Computed values

Q: What does r2SCAN+rVV10 give for SnSi2Ge3 (Cc)?
A: The electron effective mass m* is 0.27 m₀.

Q: What does PET-OMat-S (machine-learned potential) give for B20 MnSi (P2_13) (-0.8% strain applied along the [111] axis)?
A: The strain energy is 0.721 meV per atom and the uniaxial stress σ (positive in tension) is -2.495 GPa.

Task: estimate the mBJ result for KYHf2O6 (Amm2) (keeping the KLaHf2O6 lattice).
Answer: orientationally averaged effective hole mass (harmonic average) 1.984 m₀

Q: What does DFT-LDA give for MgZnGe2O6 (R3)?
A: The orientationally averaged effective hole mass (harmonic average) is 2.101 m₀, the polycrystalline shear modulus in the Voigt-Reuss-Hill approximation is 88.43 GPa, the modulus of elasticity (Hill average) is 230.8 GPa, the stiffness matrix element C11 is 382.6 GPa and the stiffness matrix element C12 is 160.5 GPa.

Q: What does MACE-MPA-0+D3(BJ) (machine-learned potential) give for PbAl2ZrO6 (P4/mmm)?
A: The compression modulus is 180 GPa.

When GeS (Pnma) is measured, the smallest direct gap is 1.7 eV (single crystal, 20 K, photoreflectance).
Task: estimate the rev-vdW-DF2 result for GeS (Cmcm) (remark: doubtful).
Answer: theoretical lowest direct band-gap energy E_dir 0.931 eV

Task: estimate the optB88-vdW result for zinc-blende BN (pressure: 3 GPa).
Answer: electron effective mass m* 0.39 m₀

Task: estimate the DFT (PBEsol) result for Pb2GeSn (P3m1) (at 4 GPa).
Answer: theoretical E_gap 0.00 eV

Measurements on Cr2CoAl (F-43m) find a = 5.784 Å (room-temperature XRD).
Q: What does DFT (PBE) give for Cr2CoAl (F-43m) (remark: doubtful)?
A: The lattice parameter a is 5.728 Å, the mass density is 6.710 g/cm3 and the mean nearest-neighbour distance is 2.481 Å.

Q: What does rev-vdW-DF2 give for SnMoSeTe3 (P3m1)?
A: The cell volume per atom is 27.2 Å³/atom.

Q: What does PET-OMat-S (machine-learned potential) give for a 2D sheet of HfTaSe4 (uniaxially strained in-plane by +2%, normal to a shortest lattice vector)?
A: The strain energy is 3.295 meV per atom and the uniaxial stress as force per unit width (positive for tension) is 1.351 N/m.

Q: What does DFT (PBE) give for TiSi4C5 (R3m) (biaxial ε∥ = +1.2%, (11-20) plane)?
A: The c-axis lattice parameter is 39.41 Å, the mass density is 3.256 g/cm3, the mean nearest-neighbour distance is 1.921 Å, the shortest Ti–X distance (X in the first shell) is 2.000 Å, the longest Ti bond length in the first coordination shell is 2.104 Å and the ε⊥ (normal to the (11-20) plane) is -0.461 %.

Task: estimate the DFT (PBEsol) result for Zr2TaNb2N5 (R3m) (biaxial ε∥ = -2.25%, (0001) plane).
Answer: ε⊥ (normal to the (0001) plane) 2.595 %

Task: estimate the DFT (PBE) result for Fe3Ni3P4Cl4 (Imm2) (remark: not the ground state).
Answer: cell volume per atom 16.0 Å³/atom

Task: estimate the HSE06@PBE result for Mg2HfZrO6 (I4/m).
Answer: theoretical lowest direct band-gap energy E_dir 3.656 eV

Task: estimate the DFT (PBEsol) result for In2S3 (R-3c) (-1.5% biaxial strain in the (11-20) plane).
Answer: strain energy 3.890 meV per atom and average in-plane stress (tensile positive) -1.746 GPa